formula, space group, case, method, remark, result, experiment
Ba2SrWS6, C2/m, -, SG4, -, electron effective mass m* 0.35 m_e, -
BAsH5Br, Cmc2_1, -, r²SCAN+D3(BJ), doubtful: two programs disagree under rev-vdW-DF2, electron effective mass m* 0.90 m_e, -
Cu4ZnCdO8, F-43m, -, rSCAN, -, calculated electronic band gap 0.21 eV, -
SnS2, -, "sheet, -1.2% biaxial strain in its plane", PET-OMAD-S (machine-learned potential), without LO-TO splitting, highest Γ-point phonon frequency 360 1/cm, -
Pt3Ni3Ge4, Cm, at 10 GPa, MS1, -, density of states within about 0.2 eV of the Fermi energy 0.401 states/eV per atom, -
ZrTi5S8, Cmmm, -3% uniaxial strain along [001], optB88-vdW, -, calculated electronic band gap 0.00 eV, -
nevskite (bismuth monoselenide), -, -, SevenNet-l3i5+D3(BJ) (machine-learned potential), -, volume per atom 29.2 Å3/atom, BiSe (Fm-3m): volume = 26.87 Å³/atom (diffraction)
CdMoIr2, P4/mmm, -, TM, -, density of states within about 0.2 eV of the Fermi energy 0.544 states/eV per atom; average Fermi velocity 6.076 10⁵ m/s, -